{"compound": "quaternary Heusler MnCoNiSn", "system": "under biaxial strain of -1% in the (001) plane", "method": "DFT (PBEsol)", "remark": "without LO-TO splitting", "maximum zone-center phonon frequency (no LO-TO splitting) [cm⁻¹]": 238}
{"compound": "CsPbAlCl6", "space_group": "P312", "method": "DFT (PBEsol)", "ΔH_f [eV per atom]": -1.6}
{"compound": "RbNaPH", "space_group": "P3m1", "method": "MACE-MPA-0 (machine-learned potential)", "elastic constant C44 [GPa]": 7.43, "VRH Poisson's ratio": 0.259, "speed of sound (longitudinal, polycrystalline) [km s⁻¹]": 3.674, "transverse wave speed c_T in a polycrystalline solid [km s⁻¹]": 2.095, "Debye temperature (elastic) [K]": 238.4}
{"compound": "Ga3BN3P", "space_group": "P3m1", "method": "HISS", "cell volume per atom [A^3/atom]": 11}
{"compound": "CaCdZn2S4", "space_group": "Amm2", "method": "r2SCAN meta-GGA", "remark": "without LO-TO splitting", "maximum zone-center phonon frequency (no LO-TO splitting) [cm⁻¹]": 322}
{"compound": "KHSe", "space_group": "R3m", "method": "HSE06 hybrid DFT", "elastic constant C13 [GPa]": 7.96, "elastic constant C33 [GPa]": 16.46, "elastic constant C44 [GPa]": 8.68, "VRH Poisson's ratio": 0.328, "speed of sound (longitudinal, polycrystalline) [km s⁻¹]": 2.804, "transverse wave speed c_T in a polycrystalline solid [km s⁻¹]": 1.418}
{"compound": "TiO2", "space_group": "C2/m", "system": "on the lattice of HfO2", "measured": "unstrained TiO2 (P42/mnm): highest zone-centre phonon 828 cm⁻¹ (300 K, polarised Raman)", "method": "PET-OMat-S (machine-learned potential)", "remark": "without LO-TO splitting", "maximum zone-center phonon frequency (no LO-TO splitting) [cm⁻¹]": 650}
{"compound": "Al2Te5", "space_group": "Cmc21", "system": "under biaxial strain of -1% in the (001) plane", "method": "HSE06+D3", "frequency of the lowest Γ-point optical mode (negative values denote imaginary frequencies) [cm⁻¹]": 13.84}